Calculated properties

2H-WTe2 (P63/mmc), sheet, 3 layers | rev-vdW-DF2 (remark: doubtful) | mean spacing of the layers 7.045 Å
yttrium scandium indium nitride (YScInN3) (P3m1) | DFT-PBE | calculated widest gap near the Fermi level 1.175 eV | calculated gap between filled and empty levels 1.175 eV
α-tellurium dioxide (P4_12_12), neutral F interstitial defect (F_i), 24-atom simulation cell, Te-rich chemical potentials | DFT-r2SCAN | formation energy -0.33 eV
Hg2SSe (P3m1), (11-20) surface, 8.5 Å film | DFT-PBEsol | mean distance to the nearest neighbour 2.516 Å | distance between the film's outermost nuclei 6.999 Å | shortest distance between two atoms 2.477 Å
NiSi2P3, film with its surfaces parallel to the (010) planes, film thickness ~11 Å, plane indexed on the ordered lattice, As replacing the outermost P atoms | rev-vdW-DF2 | density of states within about 0.2 eV of the Fermi level 0.420 states/eV per atom
tin silicide (SnSi13) (R3), neutral Si-site vacancy (V_Si) (site 1 of 5), 42 atoms per supercell | PBEsol0 | largest spin moment on one atom 0.119 μB
titanium tantalum niobium nitride (TiTaNbN3) (Pmm2) | DFT (LDA) | density of states within about 0.4 eV of the Fermi level 0.433 states/eV per atom
Sr2ZrRuO6 (I4/m) | DFT-PBEsol | density of states within about 0.4 eV of the Fermi level 0.294 states/eV per atom | spin polarisation near the Fermi level -60.68 % | largest spin moment on one atom 1.057 μB
tungsten tantalum telluride (WTaTe4) (P-6m2), neutral Te-site vacancy (V_Te) (next to 3 W), 24 atoms per supercell | rev-vdW-DF2 | mean outward shift of the defect site's first shell of neighbours -0.190 Å | largest shift of a host atom 0.246 Å
ordered Zr0.5Ti0.5N (P4/mmm), B atom occupying a N lattice site (B_N) (next to 2 Ti and 4 Zr), site fraction 1/16 | PBEsol+U | density of states within about 0.4 eV of the Fermi level 0.397 states/eV per atom
Hf-Ti compound HfTi2 (P-6m2), (11-20) surface plane, thickness t = 4.7 Å | PW91 | density of states within about 0.2 eV of the Fermi level 1.822 states/eV per atom
CdI2, sheet, under +1% of biaxial strain in its plane | DFT-PBEsol | electron affinity 3.86 eV
Ga2Al13SiAs16 (Fmm2) | DFT-PBEsol | lattice constant a 16.05 Å | lattice constant b 16.07 Å | lattice constant c 11.26 Å
Cs2AgInCl6 double perovskite (Fm-3m) | DFT-PBE | lattice constant a 10.65 Å [experimental value: a = 10.481 Å (cubic double perovskite (elpasolite), powder XRD)]
H4CoO2Cl2 (C2/m), Te atom occupying a Cl lattice site (Te_Cl), 12.5% Te-doped | DFT-r2SCAN | lattice constant a 7.617 Å | lattice constant b 8.538 Å | lattice constant c 3.511 Å | mean distance from the doped site to its 2 nearest neighbours 2.352 Å | change in volume per atom 4.286 %
molybdenum tungsten vanadium sulfide (MoW2VS8) (Pmm2) | r²SCAN+D3(BJ) | density 6.033 g/cm³ | mean distance to the nearest neighbour 2.378 Å | lattice constant a 3.170 Å | lattice constant b 12.18 Å | lattice constant c 5.497 Å | mean distance from W to its 6 nearest neighbours 2.395 Å
Hf2ZrS2Se4 (Cm) | rVV10 (remark: without LO-TO splitting) | highest zone-center phonon frequency 285 cm⁻¹
(110)-oriented SrCaSbI surface (P4/mmm), thickness t = 16.5 Å | r²SCAN+D3(BJ) | surface energy 0.37 J/m²
BiSbGa2Te6 (Pm), nanosheet, 1-layer-thick film | PBE+D3(BJ) | calculated band gap 0.28 eV
CdIn2S4 (Ama2) | DFT-PBEsol | mean electron effective mass 0.17 electron masses [experimental value: CdIn2S4 (Fd-3m): electron mass = 0.18 m_e]
(001)-oriented lacunar spinel V4GaS8 surface (F-43m), thickness t = 4.8 Å | DFT-r2SCAN | largest spin moment on one atom 1.287 μB
B6P (boron subphosphide) (R-3m), (0001) surface plane, thickness t = 7.9 Å | r²SCAN+D3(BJ) | electron affinity 4.26 eV
tantalum niobium tungsten oxide (TaNbW2O8) (Cmm2), (010) surface plane, thickness t = 7.0 Å | DFT-PBE | work function 5.02 eV
ordered InP0.5As0.5 (R-3m) | DFT (LDA) (remark: doubtful: it includes the strain energy of another functional's geometry) | formation energy -0.07 eV per atom
tantalum titanium silicide (TaTiSi2), film with its surfaces parallel to the (100) planes, roughly 7 angstroms thick, using the ordered phase's crystallographic axes | SCAN | calculated band gap 0.00 eV
cadmium manganese oxide (CdMnO2) (C2/m), neutral Mn-site vacancy (V_Mn), 32 atoms per supercell | DFT-PBE (remark: doubtful: the moment doesn't fit the electron count, so bands are partly filled on this k-mesh) | net spin moment of the cell 5.62 μB | largest spin moment on one atom 4.217 μB
Nb-W-Al compound NbWAl6 (P4/mmm) | DFT-r2SCAN | density of states within about 0.4 eV of the Fermi level 0.402 states/eV per atom
indium gallium sulfide (InGaS3) (R32), (10-10) surface plane, thickness t = 3.7 Å | HSE06@PBE | calculated smallest direct gap 2.965 eV [experimental value: bulk InGaS3 (P61): band gap = 2.73 eV (imaging spectroscopic ellipsometry)]
half-Heusler ScNiSb, Si atom occupying a Sb lattice site (Si_Sb), site fraction 1/8 | PET-OMat-S (machine-learned potential) | substitution energy 0.47 eV
Cu2AlGaO4 (P-3m1), Zn substituting for Cu, 1 in 8 | DFT-r2SCAN (remark: doubtful) | net spin moment of the cell 0.937 μB
In3GaSe3S (P3m1), Cd atom occupying an In lattice site (Cd_In) (site 1 of 3), (0001) biaxial strain ε_∥ = +3% (ordered-cell indexing), 1 of 12 sublattice sites | PBE+D3(BJ) (remark: doubtful) | net spin moment of the cell 0.202 μB | largest spin moment on one atom 0.015 μB
LiCrSSe (R3m) | DFT-PBE | largest spin moment on one atom 2.792 μB